DFT results

PET-OMat-S (machine-learned potential) predicts that tetragonal NiK3O2 (P42/mnm, No. 136) (biaxially strained by -3% in the (110) plane) has a volume of 21.0 Å³ per atom. In experiments on unstrained NiK3O2 (P41212), the volume is 21.34 Å³/atom (diffraction).
LDA predicts that C12H4F4Cl2O2 (P-1) (at 2 GPa) has a volume of 9.9 Å³ per atom.
PBEsol predicts that orthorhombic Bi2PtMnO8 (Cmmm, No. 65) has a volume of 12.5 Å³ per atom.
PBEsol+SOC gives tetragonal LaCaSe2 (P4/mmm, No. 123) (biaxially strained by -0.75% in the (001) plane) a volume of 26.1 Å³ per atom.
r²SCAN+D3(BJ) predicts that triclinic SnZrHf2S8 (P1, No. 1) (1.5 GPa) has a volume of 21.7 Å³ per atom.
HSE06 gives tetragonal Rh2YB2C (I4/mmm, No. 139) (10 GPa) a volume of 11.6 Å³ per atom.
vdW-DF3-opt2 gives cubic BiTe (Fm-3m, No. 225) a volume of 33.5 Å³ per atom. In experiments on it, the volume is 33.85 Å³/atom (diffraction).
r2SCAN gives rhombohedral Ga6InP5As2 (R3m, No. 160) a volume of 21.7 Å³ per atom.
PBEsol gives tetragonal Pb4As2O (I4mm, No. 107) a volume of 25.4 Å³ per atom.
SevenNet-0 (machine-learned potential) gives BaGdO6I (P312) a volume of 17.6 Å³ per atom.
HSE06 predicts that LaPtAl (C2/m) has a volume of 23.3 Å³ per atom.
PBEsol predicts that rhombohedral GaAuPdBa (R3m, No. 160) has a volume of 23.9 Å³ per atom.
r2SCAN gives orthorhombic PdSiSe (Pca21, No. 29) a volume of 17.9 Å³ per atom.
WC predicts that trigonal Bi2Zn2Cd (P-3m1, No. 164) has a volume of 25.2 Å³ per atom.
MACE-MPA-0 (machine-learned potential) predicts that trigonal Ga5InP2Sb4 (P3m1, No. 156) (1 GPa) has a volume of 27.3 Å³ per atom.
SevenNet-0 (machine-learned potential) gives trigonal In3CuAg8 (P3m1, No. 156) a volume of 19.5 Å³ per atom.